BiSc₂F₉ (space group #65), constrained to the YSc₂F₉ lattice; HSE03; calculated minimum direct energy gap: 5.812 eV
Rb2MoHgF6 (space group Fm-3m); PBEsol; magnetic moment per atom: 0.20 μ_B/atom
Ta₃V₃N₄ (space group #99); LAK; mean density of states in a window of roughly ±0.2 eV centred on E_F: 0.391 states/eV per atom
In₃GaAlP₅ (space group #160); GFN1-xTB (tight binding); mean atomic volume: 24.4 Å3/atom
Y₂InN₃ (space group #164); PBEsol; conduction-band effective mass: 0.42 m0
Lu₃ScAg₄ (space group #229); PET-MAD-S 1.6 (machine-learned potential); mean atomic volume: 21.5 Å3/atom
rock salt LaSe; CHGNet 0.3.0 (machine-learned potential); mean atomic volume: 28.6 Å3/atom [measured: volume = 27.60 Å³/atom (diffraction)]
Ga₂NP (space group #156), uniaxially strained by -1.2% along [0001]; WC; mean density of states in a window of roughly ±0.2 eV centred on E_F: 0.078 states/eV per atom
δ′-NbN (space group #194), under an applied pressure of 20 GPa; PET-OMAD-S (machine-learned potential); mean atomic volume: 9.8 Å3/atom [measured: NbN (P63/mmc) at ambient pressure: volume = 10.55 Å³/atom (diffraction)]
MgPbS₂ (space group #59), uniaxially strained by +1% along [100]; MACE-MPA-0 (machine-learned potential); elastic strain energy: 0.565 meV atom⁻¹; longitudinal stress in uniaxial tension (+) or compression (−): 0.797 GPa
CuPt-ordered InP₀.₅As₀.₅; PBE+D3(BJ); mean atomic volume: 27.3 Å3/atom
Pb₃ZrTi₂O₉ (space group #6), ε_biax = +1.5% in the (001) plane; PBEsol; lattice constant a: 5.872 Å; lattice parameter b: 4.022 Å; c-axis length: 8.847 Å; calculated density: 7.871 g/cm3; average distance from each atom to its closest neighbor: 2.016 Å; shortest bond length from Pb to its first coordination sphere: 2.395 Å
ordered Mg₀.₅Zn₀.₅O (space group #115); SevenNet-0 (machine-learned potential); lowest optical-branch frequency at the BZ center (negative for an imaginary mode): 181.1 1/cm
V₄Zn₅ (space group #139), ε_biax = +1.6% in the (001) plane; r2SCAN; calculated band gap E_g: 0.00 eV
WMo3Se2Te6 (space group P3m1); optB88-vdW; calculated minimum direct energy gap: 0.882 eV
Fe₂CoNi (space group #25), constrained to the Fe₂PdNi lattice; PBEsol; average distance from each atom to its closest neighbor: 2.502 Å; mean Co-site bond distance (CN = 12): 2.574 Å